formula & symmetry & case & theory & remark & result & observed \\
\hline
Ta3NbO10 & Amm2 & - & GGA-PBE & - & volume 17.7 Å³/atom & - \\
1T-SnSSe & - & nanosheet, 1 layer & PET-OMat-S+D3(BJ) (machine-learned potential) & - & energy of formation -0.36 eV/atom & - \\
Ba2ZnTeO6 & Fm-3m & - & GGA-PBEsol & - & bulk modulus 132 GPa & Ba2ZnTeO6 (12-layer polytype, R-3m): bulk modulus 108 GPa (powder, synchrotron X-ray diffraction in a diamond anvil cell with neon) \\
Li3Ag & P6_3/mmc & - & PW91 & - & density of states within about 0.2 eV of the Fermi level 0.363 states/eV per atom & - \\
MgPbO2 & P4mm & - & r²SCAN & - & hole mass (harmonic mean over directions) 1.253 m_e & - \\
TeSe3 & Im-3m & - & PET-OMAD-S (machine-learned potential) & doubtful: the cell and its end members may not have kept one structure & energy of mixing from Te and Se in the Pm-3m structure -8.739 meV/atom & - \\
lithium chromite (LiCrO2) & C2/m & F_O defect, 1 in 16 & GGA-PBE & - & net spin moment of the cell 1 μB; largest spin moment on one atom 2.509 μB & - \\
InGa5Te6 & Cm & - & r2SCAN+D3(BJ) & - & energy of formation -0.41 eV/atom & - \\
ordered AlAs0.75P0.25 & P-43m & - & GGA-PBE & - & Vickers hardness (empirical estimate) 6.270 GPa; longitudinal speed of sound in a polycrystal 6.182 km/s; transverse speed of sound in a polycrystal 3.544 km/s; elastic Debye temperature 413.2 K & - \\
(10-10)-oriented wurtzite mercury(II) telluride surface & - & 12.0 Å film & CHGNet 0.3.0 (machine-learned potential) & - & surface energy 0.01 J/m2 & - \\
ordered Ga0.5Al0.5N & P3m1 & V_Al^× defect (site 1 of 3), 48-atom cell & GGA-PBEsol & - & mean outward shift of the defect site's first shell of neighbours 0.229 Å; largest shift of a host atom 0.263 Å & - \\
boron nitride (BN) & P-6m2 & V_B^× defect (site 2 of 2), 36-atom cell & rev-vdW-DF2 & doubtful: the moment doesn't fit the electron count, so bands are partly filled on this k-mesh & theoretical widest gap near the Fermi level 3.635 eV; theoretical gap between filled and empty levels 0.000 eV & undoped BN (P-6m2): optical gap 6.04 eV (deep-UV cryogenic micro-photoluminescence of the exciton) \\
Rb3As & P63/mmc & - & r²SCAN & - & lattice constant a 6.083 Å; lattice constant c 10.74 Å & a = 6.057, c = 10.73 Å (Na3As type) \\
BiSbSe3 & R3m & nanosheet, 1 layer & HSEsol & doubtful & ionization energy 6.07 eV & - \\
CdHgS2 & Pmn21 & (100) surface, 4.2 Å film & GGA-PBE & - & surface energy 0.18 J/m2 & - \\
W6C5 & C2/m & - & MACE-MPA-0 (machine-learned potential) & - & volume 11.2 Å³/atom & - \\
(10-11)-oriented ilmenite-type magnesium metasilicate surface & - & 3.9 Å film & PBE+D3(BJ) & - & theoretical smallest direct gap 2.914 eV & bulk MgSiO3 (enstatite, Pbca): band gap 8.8 eV (300 K, normal-incidence specular reflectance) \\
(11-20)-oriented InGaNAs surface & P3m1 & 5.6 Å film & r²SCAN & - & surface energy 0.73 J/m2 & - \\
CdGeI4 & Pm & nanosheet, 2 layers & HSE06@PBE & doubtful: the step to a band edge, which was taken from another method's bands, may not hold here & electron affinity 3.67 eV & - \\
YScSi2O7 & C2 & Sb_Si defect, 1 in 6 & PBE0 & - & theoretical gap between filled and empty levels 2.733 eV; net spin moment of the cell 1 μB; largest spin moment on one atom 0.224 μB & - \\
In4GaP2Sb3 & Cm & neutral H interstitial, 30-atom cell, from the pure elements & GGA-PBE & doubtful & defect formation energy 1.03 eV & - \\
LiMgVO4 & Cmcm & - & GGA-PBEsol & - & lattice constant a 5.613 Å; lattice constant b 8.571 Å; lattice constant c 6.226 Å & a = 5.628, b = 8.612, c = 6.238 Å (293 K, diffraction, on the paper's own axes) \\
RuPdSi4 & R-3m & V_Pd^× defect, 24-atom cell, from the pure elements & SevenNet-l3i5 (machine-learned potential) & - & defect formation energy 1.67 eV & - \\
PdTa2Se5 & Cmcm & - & r2SCAN+D3(BJ) & - & energy of formation -0.79 eV/atom & - \\
(111)-oriented cuprite red copper oxide surface & - & 4.9 Å film & GGA-PBEsol & - & surface energy 0.91 J/m2 & - \\
HfNbAlC & P-3m1 & - & GGA-PBE & - & lattice constant a 3.200 Å; lattice constant c 14.14 Å & - \\
ordered W0.5Mo0.5 & Cmme & - & GGA-PBEsol & - & volume 15.5 Å³/atom & - \\
ordered Ni2Si0.5Ge0.5O4 & F-43m & - & HSE & doubtful & largest spin moment on one atom 1.705 μB & - \\
(11-20)-oriented CaGaGeH surface & P3m1 & 6.2 Å film & LAK & - & theoretical smallest direct gap 0.737 eV & - \\
MgLu & - & slab model of the (11-20) surface, about 10 Å thick, with Sc for the outermost Lu & GGA-PBEsol & - & mean distance to the nearest neighbour 3.143 Å; height between the outermost atoms 8.049 Å; distance from a replaced site to the nearest atom of the rest of the film 3.094 Å & - \\
HfTaC2 & P4/mmm & (110) surface, 9.0 Å film & GGA-PBEsol & - & density of states within about 0.2 eV of the Fermi level 0.210 states/eV per atom & - \\
AuBr & Fddd & Te substituting for Br, under +2% of biaxial strain in the (110) plane, 1 in 16 & r²SCAN & doubtful: it includes the strain energy of another functional's geometry & substitution energy 0.90 eV & - \\